Comparing methods with experiment: C12

ZnAl2O4 spinel (Fd-3m)
- measured: 163 GPa (spinel, single crystal, 298 K, Brillouin scattering)
- calculated, LDA: 170 GPa
- calculated, HSE06: 165 GPa
- calculated, PBE0: 165 GPa

NaCl-type SrO
- measured: 45 GPa (NaCl type, single crystal, 298 K)
- measured: 43.5 GPa (cubic, single crystal, 300 K)
- calculated, GGA-PBE: 46.94 GPa
- calculated, GGA-PBEsol: 48.13 GPa
- calculated, PBE0: 51.3 GPa

alpha-quartz SiO2 (P3221)
- measured: 7 GPa (experiment quoted from Kushibiki et al.)
- measured: 7.09 GPa (α-quartz, single crystal, 293 K, ultrasonic)
- measured: 7.04 GPa (α-quartz, single crystal, constant electric field)
- calculated, GGA-PBE: 6.17 GPa
- calculated, LDA: 24.8 GPa
- calculated, GGA-PBEsol: 2.97 GPa

antifluorite Na2S
- measured: 33.4 GPa (antifluorite)
- calculated, GGA-PBEsol: 16.59 GPa
- calculated, PBE0: 16.6 GPa
- calculated, GGA-PBE: 15.3 GPa